Cd (space group Fm-3m), (100) surface | r2SCAN+rVV10 | surface energy: 0.88 J/m² [measured: Cd (phase not stated): mean surface energy 0.675 J/m² (563 to 573 K)]
CV4 (space group #141), interstitial sulfur atom | r²SCAN (remark: with one C atom pushed out of its site) | volume occupied by a single inserted S atom: 13.4 Å^3
HfO4V(010) slab (space group #12) | r2SCAN+U | adsorption energy for H2O bound to a cationic metal or metalloid centre: -1.10 eV | adsorption energy for CO bound to a cationic metal or metalloid centre: -0.51 eV | adsorption energy difference (CO minus H2O) at a metal or metalloid cation site: 0.60 eV
AgF6Mn (space group #2) | r2SCAN+U | max. atomic moment: 2.46 μB | magnetization: 0.23 T | magnetic energy difference ΔE = E_other − E_FM (lowest-energy other order): -18 meV per magnetic atom
MgCdSe2 (space group Pmn21) | r2SCAN+rVV10 | modulus of elasticity in shear: 16 GPa | Young's modulus: 43 GPa
Ca3Sn3Zn2(131) slab (space group #63) | r²SCAN | WF: 3.73 eV
gallium germanium telluride (space group #166) | r2SCAN+D4 | incompressibility: 31 GPa
In7La24O48Sb (space group #1), non-spin-polarized | r2SCANh | formation energy: -3.22 eV per atom
IrO6Ru2(11-21) slab (space group #150) | r²SCAN | r²SCAN adsorption energy of H: -1.42 eV | adsorption energy of CH3 calculated with the r²SCAN functional: -0.27 eV | ΔE(H*) − ΔE(CH3*) computed with r2SCAN: -1.16 eV
CTaZr (space group #62) | r²SCAN | incompressibility: 197 GPa
HgTi (space group #123) | revTPSS | atomic volume: 18.2 Å3/atom [measured: volume 18.29 Å³/atom (diffraction)]
BeSiAsP (space group Cc) | HSE | net magnetization: 0.00 Bohr magnetons per atom
CdGeAsP (space group I212121) | r²SCAN | net magnetization: 0.00 Bohr magnetons per atom
Hf7O16Ta(010) slab (space group #1) | r²SCAN | surface energy: 1.36 J/m²
Fe3Zn (space group #221) | r²SCAN | atomic volume: 12.1 Å3/atom
KPb15Se16 (space group Im-3m) | r2SCAN+rVV10 | atomic volume: 28.9 Å3/atom